Computed values

Within r2SCAN+rVV10, Ba2VInAl2S8 (P-42m) is found to have a largest spin moment on one atom of 1.788 μB.
monoclinic Sr₂Cu₂Cr₂TeS₅ (Pm) (on the lattice of Ba2Cu2Cr2TeS5) was studied in DFT-PBEsol, where its net magnetic moment equals 0.5 μB/atom.
KAcCl4 (Fd-3m) was studied in DFT-PBEsol, where its formation energy equals -2.3 eV/atom.
tetragonal TaRh₂Al₅ (I4/mmm) (at 6 GPa) was studied in DFT-r2SCAN, where its lattice constant a equals 3.972 Å, its lattice constant c equals 14.37 Å, its density equals 7.644 g/cm³, its mean distance to the nearest neighbour equals 2.553 Å and its mean distance from the Rh site to its 12 nearest neighbours equals 2.629 Å.
Within DFT-HSE06, tetragonal ZrSiO₄ (I4₁/amd) (+1% biaxial strain in the (110) plane) is found to have a calculated band gap of 6.5 eV. Experiment gives unstrained ZrSiO4 (I41/amd) a band gap of 7.1 eV (estimate from synchrotron-excited luminescence spectra).
Within DFT-PBEsol, monoclinic FePTe (P2₁/c) is found to have a shear modulus (Hill average) of 115.0 GPa, a Young's modulus (Hill average) of 272.4 GPa, a Poisson's ratio (Hill average) of 0.184, a longitudinal speed of sound in a polycrystal of 6.343 km/s and a transverse speed of sound in a polycrystal of 3.947 km/s.
Ru2CoCu5 (P3m1) was studied in DFT-r2SCAN, where its density of states within about 0.2 eV of the Fermi level equals 0.621 states/eV per atom, its spin polarisation near the Fermi level equals 7.97 % and its largest spin moment on one atom equals 1.894 μB.
trigonal PbCd₂Te₃ (P3m1) was studied in N12, where its volume equals 38 Å³/atom.
Within DFT-HSE06, monoclinic Ta₂V₄FeIr (Pm) (-0.5% uniaxial strain along [010]) is found to have a density of states within about 0.2 eV of the Fermi level of 0.419 states/eV per atom.
ZrV2C2 (Immm) was studied in DFT-PBEsol, where its density of states within about 0.2 eV of the Fermi level equals 0.367 states/eV per atom.
trigonal TiMoReS₆ (P3m1) (on the lattice of TiMoReSe6) was studied in HISS (remark: doubtful), where its net magnetic moment equals 0.0 μB/atom.
ScNiTiSi2 (C2/m) was studied in DFT-r2SCAN, where its density of states within about 0.2 eV of the Fermi level equals 0.499 states/eV per atom.